{"formula": "Br2CdCl2Cs2", "sg": "I4/mmm", "xc": "WC", "elastic tensor component C33 [GPa]": 29.13, "elastic tensor component C44 [GPa]": 2.57, "Poisson's ratio (Hill)": 0.329, "longitudinal sound speed in the polycrystalline material [km/s]": 2.521, "speed of sound (shear waves, polycrystal) [km/s]": 1.272, "Debye temperature from elastic wave velocities [K]": 129.7}
{"formula": "Br2H2I3In", "sg": "P1", "xc": "PBEsol+D3(BJ)", "ΔH_f [eV atom⁻¹]": -0.76}
{"formula": "Au4GeMg2Zr", "sg": "P4/mmm", "xc": "HSE", "mean atomic volume [Å^3/atom]": 18.4}
{"formula": "Y2ScInN4", "sg": "Cmmm", "xc": "PBE0", "computed minimum direct energy gap [eV]": 2.601}
{"formula": "LaN4Sc3", "sg": "P-6m2", "xc": "MS2", "mean atomic volume [Å^3/atom]": 15.7}
{"formula": "SrAg2S2", "sg": "P-3m1", "xc": "DFT-LDA", "computed band gap [eV]": 0.68}
{"formula": "Cd3Se3TeZn", "sg": "Cm", "case": "external pressure of 3 GPa", "xc": "r²SCAN", "remark": "without LO-TO splitting", "highest optical phonon frequency at Γ [cm⁻¹]": 212}
{"formula": "Pb3Se2Te2Zn", "sg": "R3m", "xc": "HSE", "remark": "without LO-TO splitting", "highest optical phonon frequency at Γ [cm⁻¹]": 153}
{"formula": "FO3SeY", "sg": "P21/m", "case": "uniaxial strain ∥ [100]: -0.75%", "xc": "r²SCAN", "distance from Y to its farthest first-shell neighbor [Å]": 2.401, "mean ε_trans [%]": 0.192}
{"formula": "HfO2", "sg": "Pca21", "xc": "HSE", "computed band gap [eV]": 6.08, "expt.": "HfO2 (phase not stated): band gap = 5.8 eV"}
{"formula": "BaAl2Se4", "sg": "Ama2", "xc": "DFT-LDA", "computed minimum direct energy gap [eV]": 2.316}
{"formula": "C3Ca4Ir2NPt2", "sg": "Fmmm", "xc": "GGA-PBEsol", "softest optical mode frequency at q = 0 (negative if unstable) [cm⁻¹]": 26.47}
{"formula": "wurtzite GaP", "case": "external pressure of 1.5 GPa", "xc": "PBEsol+D4", "mean atomic volume [Å^3/atom]": 19.4, "expt.": "GaP (F-43m) at ambient pressure: volume = 20.24 Å³/atom (diffraction)"}
{"formula": "MgOSc3", "sg": "Pm-3m", "xc": "DFT-LDA", "mean atomic volume [Å^3/atom]": 17.0}
{"formula": "AlCuGaZn", "sg": "Cmme", "xc": "HSE12s+SOC", "computed band gap [eV]": 0.00}
{"formula": "ZrFe4Co", "sg": "R3m", "xc": "MACE-MPA-0 (machine-learned potential)", "G_Hill [GPa]": 65.22, "modulus of elasticity (Hill average) [GPa]": 172.8, "highest Γ-point phonon frequency of the simulation cell [cm⁻¹]": 293.8, "formation energy referenced to the F-43m phases of ZrCo5 and ZrFe5 [meV atom⁻¹]": -13.49, "Poisson's ratio (Hill)": 0.324, "longitudinal sound speed in the polycrystalline material [km/s]": 5.704}
{"formula": "Ta3NbC2", "sg": "Pm", "xc": "r²SCAN", "room-temperature resistivity [μΩ·cm]": 16.2}
{"formula": "La4N2S3", "sg": "C2/c", "case": "uniaxial ε_[010] = +3%, ε_⊥ = 0", "xc": "PET-MAD-S 1.6 (machine-learned potential)", "strain energy [meV atom⁻¹]": 8.160, "applied uniaxial stress (σ > 0 for tension) [GPa]": 3.487}
{"formula": "HgMg3S3Se", "sg": "R3m", "xc": "B3LYP", "softest optical mode frequency at q = 0 (negative if unstable) [cm⁻¹]": 32.48}
{"formula": "cubic CaZrO3", "sg": "Pm-3m", "xc": "PET-MAD-S 1.6 (machine-learned potential)", "softest optical mode frequency at q = 0 (negative if unstable) [cm⁻¹]": -180.0}
{"formula": "AsRhZr", "sg": "F-43m", "xc": "r²SCAN", "computed minimum direct energy gap [eV]": 1.691}
{"formula": "YbHgSn", "sg": "P63mc", "case": "-1% biaxial strain in the (0001) plane", "xc": "GGA-PBEsol", "computed band gap [eV]": 0.00}
{"formula": "PdO2", "sg": "P63mc", "xc": "rMGGAC", "remark": "doubtful", "harmonic mean of the directional hole effective masses [m₀]": 3.925}
{"formula": "NSiTi2", "sg": "R3m", "xc": "rSCAN", "mean atomic volume [Å^3/atom]": 12.2}
{"formula": "MgCd2HgSe4", "sg": "I-42m", "case": "+2.4% biaxial strain in the (001) plane, other dimensions held", "xc": "DD-r²SCANH", "computed band gap [eV]": 1.71}
{"formula": "Ca4O3S", "sg": "I-42m", "case": "external pressure of 12 GPa", "xc": "vdW-DF-cx", "mean atomic volume [Å^3/atom]": 15.3}
{"formula": "GaHfIrMg", "sg": "F-43m", "xc": "GGA-PBEsol", "highest Γ-point phonon frequency of the simulation cell [cm⁻¹]": 320.7}
{"formula": "GeTe", "sg": "Pmn21", "xc": "r²SCAN+rVV10", "computed minimum direct energy gap [eV]": 0.624}
{"formula": "CuSi", "sg": "Immm", "case": "external pressure of 7.5 GPa", "xc": "r²SCAN+rVV10", "remark": "doubtful", "mean Fermi speed [10⁵ m/s]": 8.439}
{"formula": "As2Ga3P", "sg": "I-4m2", "xc": "r²SCAN", "mean atomic volume [Å^3/atom]": 21.9}
{"formula": "CdHfO3", "sg": "Cmcm", "case": "using the CaHfO3 cell parameters", "xc": "HSE", "softest optical mode frequency at q = 0 (negative if unstable) [cm⁻¹]": 36.94}
{"formula": "chalcopyrite CdP2Sn", "xc": "r²SCAN", "mean atomic volume [Å^3/atom]": 25.5}